ordered Sn0.25Ge0.75Se [Pm, monoclinic], -3.6% uniaxial strain along [010] by rev-vdW-DF2 -> length of lattice vector a 4.573 Å, unit-cell edge length b 3.821 Å, cell parameter along the c axis 11.18 Å, ρ_calc 5.546 g/cc, ⟨dNN⟩ 2.607 Å, shortest bond length from Ge to its first coordination sphere 2.576 Å
Li8GeO6 [P63cm, hexagonal] by PET-OMat-S (machine-learned potential) -> mean atomic volume 9.6 Å³/atom [observed: volume 9.37 Å³/atom (diffraction)]
Sr3Ca3Au2Hg2 [Amm2], +2% biaxial strain in the (001) plane by PBE (remark: doubtful) -> electronic DOS in a window of about ±0.2 eV centered on the Fermi energy 0.583 states/eV per atom
B3PSb2 [P3m1, trigonal], +1% biaxial strain in the (0001) plane by PBEsol -> mean atomic volume 16.0 Å³/atom